Task: estimate the rev-vdW-DF2 result for alpha-GeSe (space group No. 62).
Answer: bulk modulus B 29 GPa
Measurements on GeSe (Pnma) find a bulk modulus of 37.9 GPa.